With r²SCAN-L, we obtain for NbWSiC3 (space group P3m1) (-0.8% biaxial strain in the (10-10) plane) a volume of 12 Å^3/atom.
Calculations on tetragonal perovskite CsSrCl3 with DFT-r2SCAN yield a volume of 36 Å^3/atom.
With DFT-r2SCAN, we obtain for B19 TiPt (space group Pmma) (+4.5% uniaxial strain along [001]) a volume of 16 Å^3/atom. As measured, unstrained TiPt (Pm-3m) has a volume of 16.26 Å³/atom (diffraction).
Calculations on W2MoPt (space group P4/mmm) with DFT-HSE06 yield a volume of 15 Å^3/atom.
Calculations on Cd2Ga2O5 (space group R3m) with DFT (LDA) yield a volume of 12 Å^3/atom.
With DFT-r2SCAN, we obtain for ordered Cs0.25K0.75H (space group I4/mmm) a volume of 26 Å^3/atom.
With vdW-DF3-opt1, we obtain for TaPt2S2Se4 (space group P3m1) a volume of 21 Å^3/atom.
With DFT-r2SCAN, we obtain for In2AlGa3P6 (space group P1) a volume of 22 Å^3/atom.
Calculations on Sn4SiGe5 (space group Imm2) (-2% biaxial strain in the (010) plane) with DFT (LDA) yield a volume of 25 Å^3/atom.
With DFT-HSE06, we obtain for Ba3SSe2 (space group Immm) a volume of 35 Å^3/atom.
Calculations on Ti2MoAlC2 (space group P63mc) with MS1 yield a volume of 12 Å^3/atom.
With MACE-MPA-0 (machine-learned potential), we obtain for Ni2Al (space group Cmc21) (at a pressure of 10 GPa) a volume of 11 Å^3/atom.
With DFT-PBEsol, we obtain for K2PdO2 (space group Cmc21) a volume of 16 Å^3/atom.
Calculations on In2GaAlAs3P (space group Cm) with DFT-r2SCAN yield a volume of 25 Å^3/atom.
Calculations on Ga2SeS4 (space group C2/m) with HSE06+D3(BJ) yield a volume of 21 Å^3/atom.
With r²SCAN+SOC, we obtain for HfIn2Sn (space group I-4m2) a volume of 22 Å^3/atom.
With PET-MAD-S 1.6 (machine-learned potential), we obtain for β-TeO3 ((10-10) in-plane biaxial strain of +0.8%) a volume of 12 Å^3/atom. In experiments on unstrained TeO3 (R-3c), the volume is 11.35 Å³/atom (diffraction).
With DFT (LDA), we obtain for SrCd2F6 (space group P-31m) a volume of 16 Å^3/atom.
With mBEEF, we obtain for V6CN5 (space group P-3m1) a volume of 9 Å^3/atom.
With DFT-PBEsol, we obtain for delafossite ScCuO2 (space group R-3m) a volume of 13 Å^3/atom. In experiments on ScCuO2 (R-3m), the volume is 12.75 Å³/atom (diffraction).
With rVV10, we obtain for beta-V2O5 (space group P21/m) a volume of 12 Å^3/atom. When V2O5 (Pmmn) is measured, the volume is 12.91 Å³/atom (diffraction).
With PET-OMat-S (machine-learned potential), we obtain for MgZn2S3 (space group P3m1) a volume of 21 Å^3/atom.
Calculations on La4Se3O4 (space group Amm2) with DFT (LDA) yield a volume of 20 Å^3/atom. In the lab, it shows a volume of 21.02 Å³/atom (298 K, diffraction).
With DFT (LDA), we obtain for HfWMo2Te8 (space group C2) a volume of 25 Å^3/atom.
Calculations on Mg2Cd3S4Se (space group R3m) ((10-10) in-plane biaxial strain of +0.75%) with MACE-MPA-0 (machine-learned potential) yield a volume of 26 Å^3/atom.
Calculations on Ca2OTe (space group P4/nmm) with r²SCAN+D4 yield a volume of 23 Å^3/atom.
Calculations on ordered Mg0.5Zn0.5O (space group P-4m2) (+1% [001] uniaxial strain) with PET-MAD-S 1.6 (machine-learned potential) yield a volume of 12 Å^3/atom.
Calculations on Sr3Al2O6 (space group I4/mmm) (at a pressure of 6 GPa) with vdW-DF3-opt2 yield a volume of 12 Å^3/atom.
Calculations on Mg2Si (space group Fm-3m) ((111) in-plane biaxial strain of +1%) with DFT-r2SCAN yield a volume of 21 Å^3/atom. In experiments on unstrained Mg2Si (Fm-3m), the volume is 21.22 Å³/atom (diffraction).
Calculations on Sr2Lu2AgAuS6 (space group Amm2) with MS0 yield a volume of 22 Å^3/atom.
Calculations on Mg2Zn2Se3Te (space group C2) with DFT-r2SCAN yield a volume of 26 Å^3/atom.
Calculations on Ti2AlC MAX phase (space group P63/mmc) with r²SCAN+SOC yield a volume of 14 Å^3/atom.